Computed values

MgPbSSe [R3m]
functional: GGA-PBEsol
a: 3.984 Å
c lattice constant: 19.99 Å
density ρ: 6.210 g/cm³
⟨d_NN⟩: 2.760 Å

Ir-Pt compound IrPt4 [I4/m]
functional: r2SCAN meta-GGA
a: 6.199 Å
c lattice constant: 3.917 Å
density ρ: 21.45 g/cm³
⟨d_NN⟩: 2.756 Å
mean Ir–neighbor distance (12 nearest neighbors): 2.766 Å

ordered NbOI0.5Br1.5 [P1], +3% uniaxial strain along [010]
functional: r2SCAN+D3(BJ)
a: 3.876 Å
unit-cell parameter b: 7.389 Å
c lattice constant: 7.295 Å
density ρ: 4.985 g/cm³
⟨d_NN⟩: 2.261 Å
minimum distance from O to its nearest neighbors: 1.824 Å

GaGe2Sb [I-42d], at 1.5 GPa
functional: r2SCAN meta-GGA
a: 5.870 Å
c lattice constant: 11.79 Å
density ρ: 5.506 g/cm³
⟨d_NN⟩: 2.499 Å
minimum distance from Sb to its nearest neighbors: 2.650 Å
maximum first-shell bond length around antimony: 2.650 Å

ordered In0.25Al0.75P0.5Sb0.5 [Cm], +2% biaxial strain in the (001) plane
functional: HSE06 hybrid DFT
a: 14.03 Å
unit-cell parameter b: 4.274 Å
c lattice constant: 7.165 Å
density ρ: 3.945 g/cm³
⟨d_NN⟩: 2.483 Å
minimum distance from Al to its nearest neighbors: 2.389 Å

InAl4P4Sb [R3m]
functional: r2SCAN meta-GGA
a: 4.028 Å
c lattice constant: 49.43 Å
density ρ: 3.359 g/cm³
⟨d_NN⟩: 2.402 Å

Ba2N2Br [C2/c]
functional: r2SCAN meta-GGA
a: 16.09 Å
unit-cell parameter b: 4.382 Å
c lattice constant: 7.230 Å
density ρ: 5.077 g/cm³
⟨d_NN⟩: 2.215 Å
lattice parameter β (conventional cell): 100.9 deg

Sb4GaNAs4 [I-4]
functional: r2SCAN meta-GGA
a: 8.240 Å
c lattice constant: 7.286 Å
density ρ: 5.845 g/cm³
⟨d_NN⟩: 2.349 Å

BaZnO2 (barium zinc oxide) [P3_121], -2% uniaxial strain along [1-100]
functional: HSE06 hybrid DFT
a: 5.810 Å
c lattice constant: 6.769 Å
density ρ: 5.828 g/cm³
⟨d_NN⟩: 2.101 Å
minimum distance from Zn to its nearest neighbors: 1.923 Å
maximum first-shell bond length around zinc: 2.039 Å
lab value: unstrained BaZnO2 (hexagonal, distorted low-quartz type, P3121): a = 5.886 Å

In4Al2NSbAs4 [Pm], +0.5% uniaxial strain along [100]
functional: r2SCAN meta-GGA
a: 7.230 Å
unit-cell parameter b: 4.092 Å
c lattice constant: 10.17 Å
density ρ: 5.235 g/cm³
⟨d_NN⟩: 2.427 Å
minimum distance from N to its nearest neighbors: 2.179 Å

Sb2AsS2 [C2/m], at 3 GPa
functional: r2SCAN+D3(BJ)
a: 10.54 Å
unit-cell parameter b: 3.917 Å
c lattice constant: 12.05 Å
density ρ: 5.605 g/cm³
⟨d_NN⟩: 2.457 Å
minimum distance from S to its nearest neighbors: 2.434 Å
lab value: Sb2AsS2 (pääkkönenite, C2/m) at ambient pressure: density 5.21 g/cm³ (X-ray density)

Cu2O [Pn-3m]
functional: r2SCAN meta-GGA
a: 4.246 Å
density ρ: 6.208 g/cm³
⟨d_NN⟩: 1.839 Å
minimum distance from O to its nearest neighbors: 1.839 Å
maximum first-shell bond length around oxygen: 1.839 Å
lab value: a = 4.27 Å, density 6 g/cm³ (293 to 298 K)

Zr2N (zirconium nitride) [P4_2/mnm]
functional: GGA-PBEsol
a: 5.368 Å
c lattice constant: 3.274 Å
density ρ: 6.914 g/cm³
⟨d_NN⟩: 2.249 Å
shortest Zr–X distance (X any atom): 2.249 Å

ordered Ga0.4Al0.6P0.6As0.4 [Imm2], at 3 GPa
functional: r2SCAN meta-GGA
a: 3.880 Å
unit-cell parameter b: 19.40 Å
c lattice constant: 5.486 Å
density ρ: 3.726 g/cm³
⟨d_NN⟩: 2.357 Å
minimum distance from Al to its nearest neighbors: 2.349 Å

ordered Hf0.5Zr0.5MoN2 [P2/m]
functional: GGA-PBEsol
a: 5.051 Å
unit-cell parameter b: 2.959 Å
c lattice constant: 5.767 Å
density ρ: 9.971 g/cm³
⟨d_NN⟩: 2.198 Å
lattice parameter β (conventional cell): 90.09 deg

Al4BAs5 [R3m]
functional: r2SCAN meta-GGA
a: 3.901 Å
c lattice constant: 48.13 Å
density ρ: 3.875 g/cm³
⟨d_NN⟩: 2.342 Å

ordered Hg0.25Zn0.75Se0.25Te0.75 [Amm2]
functional: r2SCAN meta-GGA
a: 4.329 Å
unit-cell parameter b: 8.668 Å
c lattice constant: 12.25 Å
density ρ: 6.202 g/cm³
⟨d_NN⟩: 2.609 Å

Ta2O5 (tantalum oxide) [Pmmn], -1.5% uniaxial strain along [010]
functional: r2SCAN meta-GGA
a: 3.863 Å
unit-cell parameter b: 12.81 Å
c lattice constant: 3.890 Å
density ρ: 7.626 g/cm³
⟨d_NN⟩: 1.892 Å
minimum distance from O to its nearest neighbors: 1.842 Å
lab value: unstrained Ta2O5 (phase not stated): density 7.8 g/cm³

zinc-blende BeS [F-43m], +2% biaxial strain in the (111) plane
functional: r2SCAN meta-GGA
a: 4.926 Å
density ρ: 2.283 g/cm³
⟨d_NN⟩: 2.108 Å
minimum distance from Be to its nearest neighbors: 2.108 Å
maximum first-shell bond length around beryllium: 2.141 Å
out-of-plane strain ε_⊥ for the (111) orientation: -0.732 %
lab value: unstrained BeS (cubic, F-43m): density 2.37 g/cm³ (theoretical density); unstrained BeS (zinc blende (B3), F-43m): a = 4.87 Å (powder, 300 K, energy-dispersive x-ray diffraction)

K2N2F [C2/m]
functional: r2SCAN meta-GGA
a: 6.946 Å
unit-cell parameter b: 3.781 Å
c lattice constant: 7.548 Å
density ρ: 2.271 g/cm³
⟨d_NN⟩: 2.065 Å
mean K–neighbor distance (8 nearest neighbors): 2.820 Å

Hf6CNO [P312], -4.5% uniaxial strain along [1-100]
functional: r2SCAN meta-GGA
a: 5.436 Å
c lattice constant: 5.209 Å
density ρ: 13.49 g/cm³
⟨d_NN⟩: 2.218 Å
minimum distance from O to its nearest neighbors: 2.235 Å
maximum first-shell bond length around oxygen: 2.333 Å

HfAl5 [Cmmm], +1% uniaxial strain along [001]
functional: r2SCAN meta-GGA
a: 4.010 Å
unit-cell parameter b: 12.52 Å
c lattice constant: 3.990 Å
density ρ: 5.194 g/cm³
⟨d_NN⟩: 2.825 Å
minimum distance from Hf to its nearest neighbors: 2.829 Å

Zr3AgZn2 [P4/mmm], -0.8% biaxial strain in the (001) plane
functional: r2SCAN meta-GGA
a: 3.258 Å
c lattice constant: 10.66 Å
density ρ: 7.519 g/cm³
⟨d_NN⟩: 2.884 Å
minimum distance from Ag to its nearest neighbors: 2.992 Å
maximum first-shell bond length around silver: 3.599 Å

GaS (gallium sulfide) [Pnnm], -1% uniaxial strain along [100]
functional: r2SCAN meta-GGA
a: 5.421 Å
unit-cell parameter b: 9.178 Å
c lattice constant: 3.655 Å
density ρ: 3.718 g/cm³
⟨d_NN⟩: 2.319 Å
minimum distance from S to its nearest neighbors: 2.319 Å
lab value: unstrained GaS (hexagonal (lamellar), P63/mmc): density 3.86 g/cm³